Within r2SCAN+D4, fluorite europium(II) fluoride is found to have a length of lattice vector a of 5.795 Å. Measurements on it find a = 5.84 Å (fluorite, nearest to 1:2 stoichiometry obtained, may contain some trifluoride). Within BEEF-vdW, B2 ScRu in Pm-3m is found to have a length of lattice vector a of 3.217 Å. Experimentally, it has a = 3.203 Å (CsCl type). Within OFR2, t-tellurium is found to have a length of lattice vector a of 4.396 Å and a c lattice constant of 5.926 Å. When it is measured, a = 4.45, c = 5.92 Å (hexagonal). spinel Yb$_2$CdS$_4$ was studied in PBEsol, where its length of lattice vector a equals 11.009 Å. Experimentally, it has a = 11.04 Å (spinel). Within HSEsol, EuCd$_2$P$_2$ in P-3m1 is found to have a length of lattice vector a of 4.296 Å and a c lattice constant of 7.092 Å. When it is measured, a = 4.325, c = 7.177 Å (trigonal CaAl2Si2-type, 298 K, XRD). Within B3LYP, SbTeI (antimony telluroiodide) in C2/m (remark: it relaxed far from the starting structure) is found to have a length of lattice vector a of 20.536 Å, a lattice parameter b of 4.410 Å, a c lattice constant of 12.503 Å and a ∠(a, c) of 141.58 °. Experimentally, SbTeI (C2/m) has a = 13.698, b = 4.229, c = 9.191 Å (monoclinic, single crystal, single-crystal XRD, on the paper's own axes). AlB2-type erbium disilicide was studied in r2SCAN+D4, where its length of lattice vector a equals 4.042 Å and its c lattice constant equals 3.878 Å. In experiments on ErSi2 (P6/mmm), a = 3.79, c = 4.085 Å (AlB2 type). Within MS2, Ni2MnIn in Fm-3m is found to have a length of lattice vector a of 5.998 Å. In the lab, it shows a = 6.068 Å (L2_1).